[RPBE] In2GaS3 (Immm), +1.5% biaxial strain in the (001) plane: density of states within about 0.2 eV of the Fermi level = 0.307 states/eV per atom
[PBE] MgCd4ZnTe6 (Cm), +0.5% biaxial strain in the (001) plane: electron effective mass = 0.08 m_e
[PBE] TiCo2Al (P4/mmm), +2% biaxial strain in the (001) plane, other dimensions held: density of states within about 0.2 eV of the Fermi level = 0.550 states/eV per atom, mean Fermi velocity = 2.952 10⁵ m/s, spin polarisation near the Fermi level = 46.80 %, largest spin moment on one atom = 0.676 μB, energy relative to the unstrained cell = 11.60 meV/atom, mean in-plane stress, positive in tension = 7.174 GPa [expt.: unstrained TiCo2Al (Fm-3m): ordered moment 0.35 μB (for Co)]
[PBEsol] LiFeP (P4/nmm), +1.5% uniaxial strain along [001]: lowest optical phonon at the zone centre (negative if imaginary) = 247.4 cm⁻¹